skutterudite CoAs$_3$ [#204] was studied in r2SCAN, harmonic (remark: without LO-TO splitting), where its highest zone-center phonon frequency equals 319 cm-1. ZnTe was studied in SCAN (remark: without LO-TO splitting), where its highest zone-center phonon frequency equals 178 cm-1. As measured, it has a highest zone-centre phonon of 176.8 cm⁻¹ (inelastic neutron scattering at room temperature). rock-salt BaSe [Fm-3m] was studied in r2SCAN-L (remark: without LO-TO splitting), where its highest zone-center phonon frequency equals 107 cm-1. When it is measured, the highest zone-centre phonon is 100 cm⁻¹ (infrared reflection TO mode). NaNO2 [Imm2] was studied in hybrid DFT (HSE06) (remark: without LO-TO splitting), where its highest zone-center phonon frequency equals 1428 cm-1. When it is measured, the highest zone-centre phonon is 1327 cm⁻¹ (powder, Raman). anti-ReO3 Cu$_3$N was studied in r2SCANh (remark: without LO-TO splitting), where its highest zone-center phonon frequency equals 675 cm-1. In experiments on Cu3N (cubic anti-ReO3, Pm-3m), the highest zone-centre phonon is 629.1 cm⁻¹ (film, FTIR reflectivity and transmissivity). spinel ZnCr2S4 [Fd-3m] was studied in PBE+U (remark: without LO-TO splitting), where its highest zone-center phonon frequency equals 360 cm-1. cubic SrTiO$_3$ [#221] was studied in LAK (remark: without LO-TO splitting), where its highest zone-center phonon frequency equals 532 cm-1. As measured, it has a highest zone-centre phonon of 546 cm⁻¹ (cubic perovskite, earlier experimental reports). Within r2SCAN+D3, monazite-type LaVO$_4$ (remark: without LO-TO splitting) is found to have a highest zone-center phonon frequency of 901 cm-1. Measurements on it find a highest zone-centre phonon of 874.1 cm⁻¹ (monoclinic monazite, powder, 300 K, Raman spectroscopy). 1T-ZrS$_2$ was studied in optB86b-vdW (remark: without LO-TO splitting), where its highest zone-center phonon frequency equals 321 cm-1. In the lab, ZrS2 (P-3m1) shows a highest zone-centre phonon of 332.7 cm⁻¹ (1T trigonal (phase I), powder, Raman scattering). Within PBEsol, harmonic, on the crystal relaxed again in that, 2H-WSe$_2$ (remark: without LO-TO splitting) is found to have a highest zone-center phonon frequency of 306 cm-1. As measured, it has a highest zone-centre phonon of 310 cm⁻¹ (resonant Raman scattering). Within rev-vdW-DF2, BaMnO$_3$ [#186] (remark: without LO-TO splitting) is found to have a highest zone-center phonon frequency of 652 cm-1. Experimentally, it has a highest zone-centre phonon of 660 cm⁻¹ (single crystal, 295 K, Raman). 3R-CuInO$_2$ was studied in revPBE (remark: without LO-TO splitting), where its highest zone-center phonon frequency equals 609 cm-1. Experiment gives it a highest zone-centre phonon of 678 cm⁻¹ (3-layer polytype, powder, Raman). Within AM05, rock-salt EuSe [#225] (remark: without LO-TO splitting) is found to have a highest zone-center phonon frequency of 147 cm-1. Experiment gives EuSe (Fm-3m) a zone-centre TO phonon of 127 cm⁻¹ (face centered cubic). KF [#225] was studied in PBE0 (remark: without LO-TO splitting), where its highest zone-center phonon frequency equals 175 cm-1. Measurements on it find a highest zone-centre phonon of 185.8 cm⁻¹. CuCrO$_2$ [#166] was studied in HSEsol (remark: without LO-TO splitting), where its highest zone-center phonon frequency equals 734 cm-1. Experiment gives it a highest zone-centre phonon of 703 cm⁻¹ (3-layer polytype, powder, Raman). Within RPBE, PtSe$_2$ [#164] (remark: it relaxed far from the starting structure; without LO-TO splitting) is found to have a highest zone-center phonon frequency of 219 cm-1. KTaO3 [Pm-3m] was studied in r2SCAN+D3 (remark: without LO-TO splitting), where its highest zone-center phonon frequency equals 539 cm-1. When it is measured, the highest zone-centre phonon is 838 cm⁻¹ (cubic perovskite, 295 K, infrared reflectance). Within DFT-PBE, Cs$_2$AgBiBr$_6$ [#225] (remark: without LO-TO splitting) is found to have a highest zone-center phonon frequency of 160 cm-1. As measured, it has a highest zone-centre phonon of 177.3 cm⁻¹ (single crystal, multi-wavelength Raman spectroscopy). Within MS2, 3C-SiC (remark: without LO-TO splitting) is found to have a highest zone-center phonon frequency of 811 cm-1. In the lab, it shows a highest zone-centre phonon of 797.5 cm⁻¹ (3C (zinc blende), 292 K, FTIR reflectance). Within PBEsol, harmonic, on the crystal relaxed again in that, Ta$_2$AlC MAX phase (remark: without LO-TO splitting) is found to have a highest zone-center phonon frequency of 681 cm-1. Within OFR2, Sn4As3 [R-3m] (remark: without LO-TO splitting) is found to have a highest zone-center phonon frequency of 170 cm-1. Experiment gives Sn4As3 (R3m) a highest zone-centre phonon of 178 cm⁻¹ (single crystal, polarized Raman). B2 CsCl was studied in PET-MAD, harmonic, on a structure that the potential relaxed and DFT didn't (remark: without LO-TO splitting), where its highest zone-center phonon frequency equals 95 cm-1. Experiment gives CsCl (Pm-3m) a highest zone-centre phonon of 101 cm⁻¹ (film, far-infrared transmission). Within DFT (LDA), Si (remark: without LO-TO splitting) is found to have a highest zone-center phonon frequency of 514 cm-1. Experimentally, it has a highest zone-centre phonon of 519.5 cm⁻¹ (diamond, Raman). Within DFT (r2SCAN), AlSb (remark: without LO-TO splitting) is found to have a highest zone-center phonon frequency of 314 cm-1. In experiments on AlSb (F-43m), the highest zone-centre phonon is 319 cm⁻¹ (infrared reststrahlen reflectivity).